{"compound": "RbSe4TlY2", "space_group": "P-6m2, hexagonal", "system": "under biaxial strain of -1% in the (11-20) plane", "method": "DFT-PBEsol", "atomic volume [Å^3/atom]": 28.3}
{"compound": "HgLi8", "space_group": "I4/mmm, tetragonal", "method": "DFT-HSE06", "theoretical band gap Eg [eV]": 0.00}
{"compound": "C18H12N4", "space_group": "P-1, triclinic", "method": "r2SCAN+D3(BJ)", "electron band mass [m_e]": 1.37}
{"compound": "MgTe", "space_group": "F-43m", "system": "-4.5% uniaxial strain along [111], other dimensions held", "method": "DFT-r2SCAN", "median energy of optical excitations [eV]": 5.648, "total energy per atom referenced to zero strain [meV/atom]": 13.90, "applied uniaxial stress (σ > 0 for tension) [GPa]": -2.961}
{"compound": "XeF2", "space_group": "I4/mmm", "method": "PET-MAD-S 1.6+D3(BJ) (machine-learned potential)", "atomic volume [Å^3/atom]": 20.4}
{"compound": "Al5GaN5Sb", "space_group": "P3m1, trigonal", "method": "mBEEF", "remark": "doubtful: it includes the strain energy of another functional's geometry", "formation enthalpy [eV atom⁻¹]": -1.24}
{"compound": "chlorine", "space_group": "Cmce, orthorhombic", "system": "under uniaxial strain of +1.5% in the [100] direction", "experimental value": "unstrained Cl (Cmce): volume = 27.89 Å³/atom (55 K, diffraction)", "method": "HSE06+D3", "remark": "doubtful: the cell may not be fully relaxed", "atomic volume [Å^3/atom]": 32.0}
{"compound": "FHOSr", "space_group": "P6_3mc, hexagonal", "system": "+3% shear, axes [1-100] and [11-20]", "method": "DFT-HSE06", "remark": "doubtful", "direction-averaged hole mass mh (harmonic mean) [m_e]": 7.652}